DFT results

When ordered Mg0.375Zn0.625O [Pm, no. 6] (applied [001]–[010] shear of +0.75%) is calculated with DFT-PBE (remark: doubtful: the differences between the cells may be largely numerical noise or rounding), the directional harmonic mean hole mass ⟨1/mh*⟩⁻¹ is 0.764 m_0.
We ran r2SCAN+rVV10 on Bi1 Ga1 Ge2 Te5 [P3m1, no. 156] (uniaxially strained by +2% along [1-100]) (remark: doubtful: the cells may differ in a second way, such as a distortion that only some of them made, so their differences needn't come from the stated change) and found that its average nearest-neighbor distance ⟨dNN⟩ is 2.841 Å, its shortest Ga nearest-neighbour distance is 2.722 Å, its longest Ga–X distance (X = first-shell neighbor) is 3.589 Å and its average strain perpendicular to the loading direction is -0.434 %.
We ran rSCAN on N1 Ti1 and found that its V/N is 9.5 Å³/atom. Experimentally, it has a volume of 9.51 Å³/atom (diffraction).
We ran DFT-PBEsol on C5 Si7 [P3m1, no. 156] and found that its a is 3.124 Å, its unit cell dimension c is 16.57 Å, its calculated density is 3.043 g cm⁻³, its average nearest-neighbor distance ⟨dNN⟩ is 1.853 Å, its shortest Si nearest-neighbour distance is 1.880 Å and its longest Si–X distance (X = first-shell neighbor) is 1.924 Å.
We ran revPBE on Co6 Fe7 Ni1 [P2/m, no. 10] (-1% biaxial strain parallel to (001)) and found that its total magnetic moment per atom is 2.22 μ_B/atom.
When In2O3 [Pbcn] is calculated with DFT-r2SCAN (remark: doubtful: it includes the strain energy of another functional's geometry), the heat of formation is -1.83 eV per atom. When In2O3 (cubic, Ia-3) is measured, the formation enthalpy is -925.79 kJ/mol (298.15 K).
We ran PET-OMat-S (machine-learned potential) on In3 P1 Sb2 [Imm2, no. 44] (remark: without LO-TO splitting) and found that its maximum zone-center phonon frequency (no LO-TO splitting) is 285 cm-1.
We ran PET-OMAD-S (machine-learned potential) on Ge2 Nb1 [I4/mmm, no. 139] and found that its G_Hill is 94.73 GPa, its VRH Young's modulus is 231.3 GPa, its second-order elastic constant C11 is 205.8 GPa, its second-order elastic constant C12 is 122.3 GPa, its second-order elastic constant C13 is 75.44 GPa and its second-order elastic constant C33 is 288.2 GPa.